HSE06 hybrid DFT predicts that FrCs3H4O4 [P1] (P1 order with 45% unlike pairs) has a mean atomic volume of 19.8 Å³ per atom.
HSE06 hybrid DFT gives ordered Sn0.5Si0.5O2 [P321] an energy difference ΔE with respect to the P63 ordered configuration of 8.478 meV atom⁻¹.
rev-vdW-DF2 predicts that RuO4 [C2/c] (biaxial ε_∥ = -1%, (001) plane) has a calculated band gap E_g of 2.31 eV.
HSE06 hybrid DFT gives GaYF6 [Fm-3m] a calculated minimum direct energy gap of 8.965 eV, a Hill shear modulus of 40.15 GPa, a Hill-averaged Young's modulus of 105.6 GPa, a C11 of 237.7 GPa, a C12 of 23.67 GPa and a C44 of 17.86 GPa.
DFT (PBEsol) predicts that SrPd5Ge2 [Immm] (at 6 GPa) has a density of states N(E) averaged over approximately E_F ± 0.2 eV of 0.383 states/eV per atom.
r2SCAN meta-GGA gives ordered GeTe0.5S1.5 [C2] (+1% uniaxial deformation along [010]) a photon energy at which the absorption coefficient reaches 10 μm⁻¹ of 2.505 eV, a R at 589 nm of 25.48 %, a real part of the complex refractive index at 589 nm of 3.039, a k at 589 nm of 0.013, a real part of the complex refractive index at 193 nm of 1.999 and a k at 193 nm of 1.537.
DFT-LDA gives SrCu2O3 [Pmmn] (+1.6% biaxial strain in the (010) plane) a density of states N(E) averaged over approximately E_F ± 0.4 eV of 0.301 states/eV per atom, an energy difference ΔE with respect to the unstrained lattice of 3.761 meV atom⁻¹ and an average in-plane stress (tensile positive) of 2.791 GPa.
HSE06 hybrid DFT gives AgCs3H4 [Imm2] a calculated band gap E_g of 3.14 eV.
HSE06 hybrid DFT gives Ga2MnSbO8 [Cmmm] (pressure: 10 GPa) a magnetic moment per atom of 0.17 μB/atom.
rVV10 predicts that AlGa3Sn4S4 [Pm] (remark: doubtful: the cell's symmetry or starting geometry may have kept it from a lower structure) has a density of states N(E) averaged over approximately E_F ± 0.4 eV of 0.363 states/eV per atom.
r2SCAN meta-GGA predicts that Nb2Si2CGe3 [Cmm2] has a ρ_calc of 5.610 g cm⁻³, a mean nearest-neighbor separation of 2.179 Å, an a-axis lattice constant of 5.301 Å, a length of lattice vector b of 8.063 Å, a cell length c of 6.536 Å and a ⟨d⟩ from the Nb site to its 4 NNs of 2.582 Å.
As measured, unstrained TiMgO3 (geikielite, R-3) has a band gap of 3.7 eV. DD-RSH-CAM predicts that LiNbO3-type TiMgO3 (biaxial ε_∥ = +2%, (0001) plane) has a calculated minimum direct energy gap of 6.765 eV.
Experiment gives FeGe2 (I4/mcm) an ordered moment of 1.2 μB (for Fe). r2SCAN-L gives CuAl2-type FeGe2 a density of states N(E) averaged over approximately E_F ± 0.2 eV of 0.426 states/eV per atom, a degree of spin polarisation around E_F of 0.56 % and a maximum local spin moment of 1.514 μ_B.
HSE06 hybrid DFT predicts that Ba4SbTe2I [I4/mmm] has a calculated minimum direct energy gap of 1.280 eV and a hole conductivity effective mass (directional harmonic mean) of 0.425 mₑ.
PET-OMat-S (machine-learned potential) gives orthorhombic Bi2Se3 (+1.5% uniaxial deformation along [010]) an energy difference ΔE with respect to the unstrained lattice of 1.070 meV atom⁻¹ and a longitudinal stress in uniaxial tension (+) or compression (−) of 0.729 GPa.
r2SCAN meta-GGA predicts that Ga2SrAs2 [P63/mmc] has a C44 of 42.34 GPa, a ν_VRH of 0.217, a v_L (polycrystal) of 4.668 km/s, a S-wave velocity of the polycrystalline material of 2.806 km/s and a Debye characteristic temperature from elastic data of 318.4 K.